Nb1 Ni1 Pt1 (Imm2) (cell parameters taken from VPtNi) was studied in LDA, where its density of states within about 0.2 eV of the Fermi level equals 0.580 states/eV per atom and its mean Fermi velocity equals 5.270 10⁵ m/s. Within PET-OMat-S (machine-learned potential), Ag2 Cd1 Se4 Sn1 (I4̄2m) is found to have a volume of 29 Å³/atom. Fe1 Ni1 O2 (Fd3̄m) was studied in GGA-PBE (remark: not the ground state), where its calculated band gap equals 0.0 eV. Within SevenNet-0 (machine-learned potential), Ge3 Ti5 (P6₃/mcm) (uniaxially strained by +3% along [0001], zero transverse strain) is found to have an energy relative to the unstrained cell of 8.034 meV/atom and a uniaxial stress, positive in tension of 5.108 GPa. A sheet of S1 Sc6 Se4 Te4 was studied in LDA (remark: doubtful), where its ionization energy equals 5.7 eV. Within GGA-PBEsol, As1 Ga4 P3 (Amm2) ([100] axis strained uniaxially by +1.5%) is found to have a calculated smallest direct gap of 1.165 eV. Within HSE06@PBE, Li1 Na1 Nb1 O6 Ta1 (R3) ([0001] axis strained uniaxially by +3.6%) is found to have a calculated smallest direct gap of 6.246 eV. A sheet of Ga1 In2 S9 Sb3 was studied in LDA (remark: doubtful), where its ionization energy equals 5.7 eV. O6 Pb1 Ru2 Sn1 (P4/mmm) was studied in PET-OMat-S (machine-learned potential), where its volume equals 13 Å³/atom. Au1 In4 Pd3 (P3m1) was studied in GGA-PBEsol, where its density of states within about 0.2 eV of the Fermi level equals 0.367 states/eV per atom. Within GGA-PBEsol, a sheet of Ga2 In2 S1 Se3 (in-plane strain: +1.2%, biaxial) (remark: doubtful) is found to have an electron affinity of 4.5 eV. ZrSiTe (zirconium silicon telluride) (P4/nmm) ([110] axis strained uniaxially by -2%) was studied in PBE+D3(BJ), where its volume equals 20 Å³/atom. Measurements on unstrained ZrSiTe (P4/nmm) find a volume of 21.58 Å³/atom (diffraction). Ag6 Mo1 (Fm3̄m) was studied in vdW-DF (remark: doubtful: it includes the strain energy of another functional's geometry), where its formation energy equals 0.6 eV/atom. TaMo3S6Se2 (Pm) (+1% biaxial strain in the (001) plane) was studied in PBE+D3(BJ), where its longest distance from Ta to its first shell of neighbours equals 2.570 Å and its strain normal to the (001) plane equals -0.297 %. Within PET-OMAD-S (machine-learned potential), Ir5Sn7 (I4mm) (-4.5% biaxial strain in the (001) plane, other dimensions held) is found to have an energy relative to the unstrained cell of 107.9 meV/atom and a mean in-plane stress, positive in tension of -22.18 GPa. Within Stillinger-Weber (force field), zinc-blende ZnSe (F4̄3m) (under biaxial strain of -1% in the (111) plane) is found to have a volume of 23 Å³/atom. As measured, unstrained ZnSe (F-43m) has a volume of 22.55 Å³/atom (diffraction). As1 Ga4 P1 Sb2 (Pm) was studied in r²SCAN, where its density equals 5.195 g/cm³, its mean distance to the nearest neighbour equals 2.463 Å, its lattice constant a equals 7.166 Å, its lattice constant b equals 4.139 Å, its lattice constant c equals 7.180 Å and its β of the conventional cell equals 109.4 °. Mo2 Si1 (I4/mcm) was studied in optB88-vdW, where its density of states within about 0.2 eV of the Fermi level equals 0.780 states/eV per atom. N3 Ta1 W2 (P6̄m2) was studied in LDA, where its volume equals 10 Å³/atom. Mo1 O4 W1 (Cm) (under an applied pressure of 1.5 GPa) was studied in PBE+D3(BJ), where its lattice constant a equals 9.888 Å, its lattice constant b equals 2.819 Å, its lattice constant c equals 4.884 Å, its density equals 8.502 g/cm³, its mean distance to the nearest neighbour equals 2.033 Å and its shortest distance from Mo to its first shell of neighbours equals 2.042 Å. ScAlO₃ (scandium aluminate) (R32) was studied in optB86b-vdW (remark: doubtful: it includes the strain energy of another functional's geometry), where its formation energy equals -3.5 eV/atom. In4 S1 Se3 (P3m1) (ordered P3m1 structure with 0% unlike-atom pairs) was studied in optB88-vdW, where its formation energy equals -0.6 eV/atom. Within GGA-PBE, Si2 Ta1 Zr1 (Pmm2) (under an applied pressure of 2.5 GPa) is found to have a volume of 17 Å³/atom. Pd2Ni2SnSi3 (Pm) was studied in PET-OMat-S (machine-learned potential), where its bulk modulus equals 132 GPa. L21 Co₂MnTi was studied in GGA-PBE, where its density of states within about 0.2 eV of the Fermi level equals 0.487 states/eV per atom, its mean Fermi velocity equals 2.996 10⁵ m/s, its spin polarisation near the Fermi level equals 59.72 % and its largest spin moment on one atom equals 3.114 μB. Within GGA-PBE, GaAl7 (Cmmm) (-3% uniaxial strain along [010]) is found to have a density of states within about 0.2 eV of the Fermi level of 0.410 states/eV per atom. Within MACE-MPA-0+D3(BJ) (machine-learned potential), In3GaSe2S2 (R3m) (+3% biaxial strain in the (0001) plane) is found to have an energy relative to the unstrained cell of 14.62 meV/atom and a mean in-plane stress, positive in tension of 2.715 GPa. Within PET-OMat-S (machine-learned potential), Mn6SiSnC2 (P4/mmm) (+1.2% biaxial strain in the (001) plane) is found to have an energy relative to the unstrained cell of 3.352 meV/atom and a mean in-plane stress, positive in tension of 3.724 GPa. Within AM05, antifluorite magnesium stannide (remark: without LO-TO splitting) is found to have a highest zone-center phonon frequency of 235 cm-1. As measured, it has a highest zone-centre phonon of 221 cm⁻¹ (antifluorite, ceramic, 300 K, Raman spectroscopy). Within revPBE+D3(BJ), As1 O10 P1 Sb2 (C2) (uniaxially strained by -2.25% along [001], zero transverse strain) is found to have a calculated band gap of 2.2 eV. Cs4SnPbCl12 (P4/mmm) was studied in GGA-PBE, where its formation energy equals -1.5 eV/atom. Within BLYP, BaMnSn2 (I4/mmm) is found to have a volume of 34 Å³/atom.